DFT results

With DFT-r2SCAN, we obtain for Mo₃CrCo₂B₄ (space group C2) a calculated density of 8.46 g cm⁻³, an energy relative to competing phases of 36 meV per atom, a cohesive energy of 5.85 eV atom⁻¹ and a Fermi-level density of states of 0.52 per eV per atom.
With r2SCAN+D4, we obtain for SbCl₃F₆ (space group P2/c) a mean atomic volume of 17.5 Å³ per atom. In the lab, SbCl3F6 (Cmce) shows a volume of 18.11 Å³/atom (130 K, diffraction).
Calculations on MnFe₂P (space group I4̄) with DFT-r2SCAN yield a ΔHf of -0.33 eV atom⁻¹.
Calculations on Ba2CrPaO6 (space group P4/mbm) (compare: structure) with RPBE yield a GGA-RPBE atomic volume of 15.38 Å³ per atom, an E_form (GGA-RPBE) of -2.763 eV atom⁻¹ and a largest atomic magnetic moment calculated with the RPBE functional of 2.44 μ_B.
Calculations on Li3NiO3 (space group P312) with DFT-r2SCAN yield a calculated minimum vertical gap between the valence and conduction bands of 0.59 eV.
Calculations on BaLa₂S₄ (space group I4̄2d) with r2SCAN+rVV10 yield a calculated density of 5.09 g cm⁻³, an energy relative to competing phases of -12 meV per atom and a cohesive energy of 5.81 eV atom⁻¹. As measured, BaLa2S4 (Th3P4 type, I-43d) has a density of 5.09 g/cm³ (X-ray density).
With r2SCAN+rVV10, we obtain for Cs2PdS2 (space group Immm) a mean atomic volume of 28.5 Å³ per atom.
Calculations on LiFe₂F₅ (space group Fddd) with r2SCAN+U yield a maximum local moment m_max of 3.43 μ_B, a saturation magnetisation μ_0M_s of 0.00 T and a min(E_non-FM) − EFM of -4 meV per magnetic atom.
Calculations on BaCuThPS₂ (space group Cmcm) with DFT-HSE06 yield a calculated electronic band gap of 1.28 eV.
With r2SCAN+rVV10, we obtain for Cs2Rh3Nb3Te12 (space group P1) a mean atomic volume of 34.7 Å³ per atom.
Calculations on Rb₂PtC₂ (space group P3̄m1) with PBEsol, at 300 K with vibrations yield a V(300 K) from PBEsol including phonons of 26.22 Å³ per atom. As measured, it has a volume of 26.08 Å³/atom (diffraction).
With diffusion Monte Carlo on cohesion (with LDA's fixed nodes, against r2SCAN), we obtain for B1 potassium hydride a ΔE_coh (DMC − DFT) of 0.04 eV atom⁻¹.